Computed values

Fe<sub>3</sub>C (Pnma, #62), +1.5% biaxial strain parallel to (100), zero out-of-plane strain | DFT-LDA | computed band gap 0.00 eV [measured: unstrained Fe3C (Pnma): band gap 0 eV (a metal, no gap)]
PdNi3Si2 (P-3m1), at 3 GPa | LAK | computed band gap 0.00 eV
GaGe (I-4m2, #119) | PBEsol+SOC | computed band gap 0.00 eV
ordered Ga<sub>0.5</sub>Al<sub>1.5</sub>O<sub>3</sub> (R3, #146) | HSE06 hybrid DFT | computed band gap 6.40 eV [measured: Ga0.5Al1.5O3 (alloy, R-3c): band gap 7.88 eV (film, XPS energy-loss onset)]
ordered CdS<sub>0.1</sub>Se<sub>0.9</sub> (Cm, #8), sheared by +3% between the [010] and [100] axes | HSE06@PBE | computed band gap 1.36 eV
GeTiO4 (Pmn21), on the lattice of GeSiO4 | r2SCAN meta-GGA | computed band gap 2.74 eV
ordered Sn<sub>0.5</sub>Si<sub>0.5</sub>C (P-4m2, #115) | GW (G0W0@PBE) | computed band gap 1.69 eV
rock-salt SnTe (Fm-3m, #225), biaxial ε<sub>∥</sub> = +1%, (110) plane | DFT (PBEsol) | computed band gap 0.00 eV [measured: unstrained SnTe (rock salt, Fm-3m): band gap 0.18 eV]
Bi<sub>4</sub>PO<sub>4</sub>I (C2/m, #12), biaxial ε<sub>∥</sub> = +2%, (010) plane | DFT (PBEsol) | computed band gap 0.31 eV
ordered Si<sub>0.5</sub>Ge<sub>0.5</sub> (P3m1, #156), under 3 GPa | LAK | computed band gap 0.94 eV [measured: Si0.5Ge0.5 (alloy, amorphous): optical gap 1.45 eV (film, hydrogenated a-Si,Ge:H, about 50 at.% Ge, glow discharge, Tauc plot)]
LiCuBi<sub>2</sub>S<sub>6</sub> (R3, #146), biaxial ε<sub>∥</sub> = -1.2%, (0001) plane | DFT (PBE) | computed band gap 0.00 eV
CaC2-type BaO<sub>2</sub> | DFT (PBEsol) | computed band gap 2.10 eV
BaCaMgTeO6 (F-43m), on the lattice of BaSrMgTeO6 | r2SCAN meta-GGA | computed band gap 3.22 eV
Ba<sub>2</sub>P (R-3m, #166) | rSCAN | computed band gap 0.00 eV
MgZn3O4 (P3m1) | PBEsol+U | computed band gap 1.70 eV [measured: Mg0.25Zn0.75O (alloy, wurtzite, P63mc): band gap 3.8 eV (film, 300 K, optical absorption)]
Ti<sub>2</sub>CSi (Pmm2, #25), biaxial ε<sub>∥</sub> = +1.6%, (001) plane | DFT (PBEsol) | computed band gap 0.00 eV